Computed values

## Mg2ZnO3 [#164]
Boltzmann equation in the hybrid HSE06 results
proportion of lattice thermal conductivity due to interband phonon tunnelling at room temperature (Boltzmann transport, HSE06): 4.00 %
max-to-min anisotropy ratio of the phonon thermal conductivity at room temperature from HSE06 BTE calculations: 1.57
κ_L along the lowest-κ direction at room temperature (HSE06, BTE): 8.75 W/m-K
average phonon linewidth-to-frequency ratio at room temperature from the Boltzmann transport equation with HSE06: 2.00 %
HSE06 lattice thermal conductivity κ_lat at room temperature, averaged over x, y and z: 12.08 W/m-K

## perovskite YVO3 [#62]
HSEsol results
maximum magnetic moment on an individual atom: 1.48 μ_B
volume magnetization μ_0M: 0.00 T
lab value: ordered moment 1.72 μB (low-temperature perovskite phase (below 75 K), single crystal, for V, neutron diffraction magnetic refinement)

## KCuZrS3 [#63]
Boltzmann equation in r2SCAN results
off-diagonal share of the lattice thermal conductivity at room temperature from r2SCAN Boltzmann transport: 7.95 %
max/min LTC anisotropy at room temperature (DFT-r2SCAN + BTE): 4.90
smallest principal value of the lattice thermal conductivity tensor at room temperature from the Boltzmann transport equation with r²SCAN: 0.82 W/m-K
mean phonon Γ/ω at room temperature (r2SCAN BTE): 3.25 %
r2SCAN BTE lattice thermal conductivity at room temperature, averaged over x, y and z: 2.55 W/m-K

## Ta4Fe4Si7 [#139]
r²SCAN results
bandwidth of hyperbolic dispersion: 0.00 eV
CIE 1976 a,b chroma: 5
CIELAB lightness: 75.8
CIE a*: 2
b* component in CIE L*a*b* color space: 5
minimum principal-axis plasma energy ħω_p,min: 2.14 eV

## orthorhombic silicon diarsenide
r2SCAN+D4 with independent particles and HSE06's gap results
polarization-dependent absorption edge shift: 0.51 eV
photovoltaic efficiency limit for an absorber thickness of 500 nm: 21.3 %
high-frequency dielectric constant ε_∞ in the independent-particle approximation: 10.43
α(589 nm): 2.55 per μm

## Li2CuSb [#216]
GGA-PBEsol results
net magnetic moment μ: 0.00 μB/atom

## Sb2Te2S [#166]
r2SCAN+D4 with independent particles and HSE06's gap, where absorption reaches 1 per μm results
remark: 0.37 eV above the gap
threshold energy hν for an absorption coefficient of 1 per micron: 0.87 eV

## Ga3AlN4 [#6]
r2SCAN+rVV10 results
max. principal κ_L (300 K, BTE, r2SCAN): 170.90 W/m-K

## La2MgTiO6 [P21/c], temperature: 300, mass of: Mg, mass: 65.4
Boltzmann equation in r2SCAN, with Mg's mass set to 65.4 results
relative coherence contribution to the lattice thermal conductivity at room temperature (BTE, r2SCAN, one element's mass changed): 11.80 %
relative weight of four-phonon processes in the scattering of heat-conducting phonons at room temperature after changing the mass of one atomic species (r2SCAN Boltzmann transport): 5.2 %
phonon mean free path at 50% cumulative lattice thermal conductivity at room temperature (BTE, r2SCAN, one element's mass changed): 69.0 nm
a-axis lattice thermal conductivity κ_lat at room temperature with mass substitution on one element (r2SCAN, phonon BTE): 4.56 W/m-K
b-axis lattice thermal conductivity at room temperature (BTE, r2SCAN) with the atomic mass of one element changed: 3.55 W/m-K
c-axis lattice thermal conductivity at room temperature from the Boltzmann transport equation in r2SCAN with the atomic mass of one element altered: 4.42 W/m-K

## Ti5Ge3 [#193]
isotropic Eliashberg theory in PBEsol results
isotropic Eliashberg T_c: 0.0 K

## LaC [#139]
r2SCAN+rVV10 results
G: 35 GPa
E: 92 GPa

## ScPt8P2 [#12]
r²SCAN results
incompressibility: 184 GPa

## KGaTe2 [I-42d]
r2SCANh, of the electrons alone, at long wavelengths results
n_max − n_min: 0.080
refractive index (RI): 2.397

## hexagonal GeSb4Te7 [P-3m1]
optB86b-vdW results
volume per atom: 31.5 Å³ per atom

## Cu2MgSnS4 [P-42m]
HSE06 results
computed E_g^dir: 1.23 eV
lab value: Cu2MgSnS4 (I-42m): band gap 1.6 eV

## MgSnAsP [I212121]
r2SCANh results
static dielectric constant: 10.8